Computed values

Compound, Space group, System, Theory, Remark, Result, experimental value
Ba4SnPbO8, P2/m, -, r2SCAN meta-GGA, -, directional harmonic mean hole mass ⟨1/m_h*⟩⁻¹ 1.749 m0, -
SrLaBi (100), I4/mmm, film 4.9 angstroms in thickness, GGA-PBE, -, mean distance to the closest neighbouring atom 3.371 Å; geometric slab thickness excluding atomic radii 3.525 Å; shortest interatomic distance d_min 3.361 Å, -
zinc-blende boron phosphide, -, "Va_P^0, B-rich limit, 32-atom supercell", LAK, doubtful: it includes the strain energy of another functional's geometry, formation energy 5.12 eV, -
Ge5SiC2, P3m1, "Va_Ge^0 (next to 3 Ge and 1 Si), 32-atom cell, μ_i = μ_i(pure element)", MACE-MPA-0 (machine-learned potential), -, formation energy -0.03 eV, -
Hf2TiN3 (001), Immm, film 18.7 angstroms in thickness, MACE-MPA-0 (machine-learned potential), -, surface energy per unit area 2.46 J m⁻², -
Li8SO3, Pm-3m, -, GGA-PBE, -, static dielectric constant ε_0 10.3, -
AgSe (110), F-43m, film 19.0 angstroms in thickness, GGA-PBE, -, DOS within ~0.2 eV of E_F 0.929 states/eV per atom, -
Pb2HfZrO6, P4mm, -, PW91, doubtful: it includes the strain energy of another functional's geometry, alloy formation enthalpy from the P4mm parent compounds PbHfO3 and PbZrO3 0.246 meV/atom, -
sphalerite-type cadmium telluride (110), -, film 11.5 angstroms in thickness, GGA-PBE, -, valence band maximum below the vacuum level 5.21 eV, ionisation energy = 5.8 eV ((110) face)
Cd3ZnSe2S2, Pmm2, -, Stillinger-Weber (force field), -, V/N 24.9 Å^3/atom, -
Hg2AlIn3Se8, C2, -, PET-OMAD-S (machine-learned potential), -, bulk modulus B_0 30 GPa, -
CoAuSi2 (100), Pmn2_1, film 7.0 angstroms in thickness, GGA-PBE, -, mean distance to the closest neighbouring atom 2.293 Å; geometric slab thickness excluding atomic radii 5.830 Å; shortest interatomic distance d_min 2.185 Å, -
orthorhombic cadmium orthostannate (010), -, film 15.2 angstroms in thickness, optB88-vdW, -, surface energy per unit area 1.19 J m⁻², -
TaWS4, P-6m2, "vanadium replacing Ta, 1 out of 4", PBE+D3(BJ), -, DOS within ~0.4 eV of E_F 0.312 states/eV per atom; spin polarization near the Fermi level -6.59 %; total magnetization of the cell 1.539 μB; largest atomic spin magnetic moment 0.840 μB, -
ZrSSe, P-3m1, "sheet, 1-layer", revPBE, -, valence band maximum below the vacuum level 6.40 eV, -
Ga2AsSb (11-20), P3m1, film 6.3 angstroms in thickness, GGA-PBE, -, mean distance to the closest neighbouring atom 2.522 Å; geometric slab thickness excluding atomic radii 4.895 Å; shortest interatomic distance d_min 2.447 Å, -